Simulation summary

crystal & symmetry & system & lab value & theory & result \\
\hline
cubic RuVAs & F-43m, no. 216 & temperature: 300 & - & Boltzmann equation in PET-OMat, on a structure that the potential relaxed and DFT didn't & Tr(κ$_L$)/3 at 300 K (BTE, ML interatomic potential) 20.46 W/(m K); BTE-calculated κ$_{latt}$ in the direction of easiest heat flow at 300 K (ML interatomic potential) 20.46 W/(m K); lattice thermal conductivity along the least conductive direction at 300 K (BTE, machine-learned potential) 20.46 W/(m K); lattice thermal conductivity anisotropy ratio κ$_{max}$/κ$_{min}$ at 300 K (BTE, machine-learned potential) 1.00; mean phonon thermal conductivity κ$_{ph}$ at 300 K for isotopically pure material (Boltzmann transport, machine-learned force field) 20.91 W/(m K); mean relative phonon linewidth at 300 K (BTE, machine-learning potential) 0.4 % \\
orthorhombic Sr$_3$GeO & Pnma, no. 62 & - & - & HSE06 & calculated band gap E$_g$ 0.8 eV \\
tetragonal Al$_2$TiLi$_4$ & I4/mmm, no. 139 & - & - & r²SCAN & enthalpy of formation -0.2 eV per atom \\
orthorhombic HgSO$_4$ & Pmn2$_1$, no. 31 & - & band gap = 4.13 eV (298 K, UV-Vis-NIR transmittance) & HSE06 & calculated band gap E$_g$ 3.2 eV \\
cubic GaNiGe & F-43m, no. 216 & - & - & r²SCAN, from the optical spectrum & conduction-electron plasma energy 7.38 eV \\
rhombohedral IrCsF$_6$ & R-3, no. 148 & - & - & r²SCAN & volume per atom 18 Å³/atom \\
YCuTe2 & P3m1 & - & - & r²SCAN & average electron effective mass 0.61 mₑ \\
Na2Sn2O3 & R32 & - & - & r²SCAN, of the electrons alone, at long wavelengths & real part of the refractive index 2.257; refractive index anisotropy (Δn) 0.216 \\
trigonal Nb$_3$TeBr$_7$ & P3m1, no. 156 & - & - & r²SCAN with spin-orbit coupling & linear spin-splitting coefficient at the valence band maximum (r2SCAN) 0.05 eV Å; valley splitting at the valence band maximum (r2SCAN) 0.000 meV \\
orthorhombic AlNi$_4$B$_4$ & Immm, no. 71 & - & - & r²SCAN & total magnetic moment per atom 0.0 μB/atom \\
cubic PtKRb & F-43m, no. 216 & - & - & r²SCAN & total magnetic moment per atom 0.0 μB/atom \\
orthorhombic IrSrH$_7$ & P2$_1$2$_1$2, no. 18 & - & - & r²SCAN+rVV10 & theoretical density 5.58 g/cm³; decomposition energy (negative if stable) -17 meV atom⁻¹; E$_{coh}$ per atom 3.31 eV per atom \\
rhombohedral SnCs$_2$GeBr$_6$ & R3m, no. 160 & - & - & r²SCAN+rVV10 & volume per atom 36 Å³/atom \\
orthorhombic SnThTl$_2$Te$_4$ & Imma, no. 74 & - & - & r²SCAN+rVV10 & total magnetic moment per atom 0.0 μB/atom \\
monoclinic YLuCl$_3$ & C2/m, no. 12 & - & - & r²SCAN & optical dielectric constant 6.44 \\
orthorhombic Ti$_2$LiN$_3$ & Immm, no. 71 & spin polarization neglected & - & r²SCAN & enthalpy of formation -1.5 eV per atom \\
ScNi2Al & Fm-3m & - & - & r²SCAN & volume per atom 14 Å³/atom \\
K2W4O13 & P6 & - & - & LDA & theoretical density 6.39 g/cm³ \\
orthorhombic TiPbO$_3$ & Amm2, no. 38 & - & - & r²SCAN, averaged at 300 K & average effective mass of holes 0.53 mₑ \\
Sr3SnTe4 & I4/mmm & gap: HSE06, wavelength: 589, thickness: 500 & - & r²SCAN with spin-orbit coupling, by independent particles and with the shift to HSE06's gap, at long wavelengths & static refractive index (independent-particle approximation with spin-orbit coupling) 3.06; long-wavelength birefringence in the independent-particle approximation with spin-orbit coupling 0.478 \\
hexagonal SnZnBa & P6$_3$/mmc, no. 194 & - & - & r²SCAN & total magnetic moment per atom 0.0 μB/atom \\
orthorhombic IrHfSi & Pnma, no. 62 & - & - & r²SCAN & theoretical density 14.07 g/cm³; decomposition energy (negative if stable) -116 meV atom⁻¹; E$_{coh}$ per atom 7.21 eV per atom; Fermi-level density of states 0.58 per eV per atom \\
SrCd2BrCl5 & P3m1 & - & - & r²SCAN+D3 & total magnetic moment per atom 0.0 μB/atom \\
cubic Pb$_2$Rh & Fm-3m, no. 225 & - & - & linear response in PBEsol & λ$_{ep}$ 0.48 \\
Pb2CdSn2Te5 & R-3m & - & - & HSE06 & calculated band gap E$_g$ 0.5 eV \\
Ag2BrCl & P4mm & - & - & HSE06 with spin-orbit coupling & minimum direct gap minus fundamental gap from HSE06 with spin-orbit coupling 0.53 eV; HSE06 band gap reduction due to spin-orbit coupling 0.07 eV \\
natrite (Na$_2$CO$_3$) & - & - & - & a calculation of effective masses (r²SCAN on HSE06's structure, without spin-orbit coupling) & splitting between the spin-up and spin-down valence band maxima 0.00 eV \\
tetragonal Al$_3$Na$_5$F$_{14}$ & P4/mnc, no. 128 & - & - & r²SCAN, at 0 K, by one route & spontaneous polarization 0.0 μC/cm² \\
tetragonal Rb$_2$N$_3$I & I4/mmm, no. 139 & - & - & r²SCAN+rVV10 & theoretical density 3.66 g/cm³; decomposition energy (negative if stable) -6 meV atom⁻¹; E$_{coh}$ per atom 3.65 eV per atom \\
hexagonal WSi$_2$N$_4$ & P6$_3$/mmc, no. 194 & - & - & DD-r²SCANH with spin-orbit coupling & energy by which the lowest direct gap exceeds the band gap with the DD-r2SCANH functional 0.17 eV \\
cubic Sc$_2$MgTe$_4$ & Fd-3m, no. 227 & - & - & r²SCAN+rVV10 & calculated band gap E$_g$ 0.7 eV \\
hexagonal Bi$_2$AgNa$_5$ & P-6m2, no. 187 & - & - & r²SCAN & calculated band gap E$_g$ 0.0 eV \\